Compound, Symmetry, System, measured, Functional, Remark, Mean electron effective mass [electron masses]
rubidium hydroxide, P2_1/m, +1.5% isotropic strain within the (010) plane, -, r²SCAN, -, 0.44
CsInBrF2, Imm2, -, -, PBEsol+D3(BJ), doubtful, 0.61
Mg2TiSiO6, R-3, "R-3 chemical order, 100% hetero-pairs", -, LDA, -, 1.94
Cd2Zn6S6TeSe, Pm, +3% isotropic strain within the (100) plane, -, PBE, -, 0.13
Zn2InGaO5, P6_3/mmc, -, electron mass 0.2 m_e (Seebeck coefficient against carrier density), PBE, -, 0.18
alumina, R-3, -3% isotropic strain within the (0001) plane, -, PBEsol, -, 0.40
Y2ScInN4, R3m, "(0001)-plane biaxial strain: -4.5%, cell clamped out of plane", -, PBE, -, 0.34
Sn3SSe5, P3m1, -, -, optB88-vdW, doubtful, 0.29
Sr2ZrTiO6, P4/mcc, -, -, PBE, -, 0.78
mercury thiogallate, P1, -, -, PBEsol, -, 0.18
Ti3Pt3Ge2Si, C222_1, -, -, PBEsol, -, 0.54
CuBiSCl2, Cmcm, +1% axial strain in the [100] direction, -, LDA, -, 0.37